Benchmark for C6H8N10S2Zn (P-1)

Volume. Calculations give 11.43 Å³/atom with r2SCAN+rVV10. Experiment gives 12.25 Å³/atom (295 K, diffraction).